* Pt₃Ni₄Si (P4/mmm), P = 9 GPa: PBEsol magnetic moment 0.20 μB per atom
* H-type La₂Si₂O₇: r²SCAN lattice constant a 6.820 Å, lattice constant b 6.875 Å, lattice constant c 12.52 Å, density 5.090 g/cm³, mean distance to the nearest neighbour 1.765 Å, shortest distance from Si to its first shell of neighbours 1.599 Å; vs measured: a = 6.811, b = 6.866, c = 12.502 Å (single crystal, single-crystal diffraction, on the paper's own axes); La2Si2O7 (monoclinic, P21/c): density = 4.85 g/cm³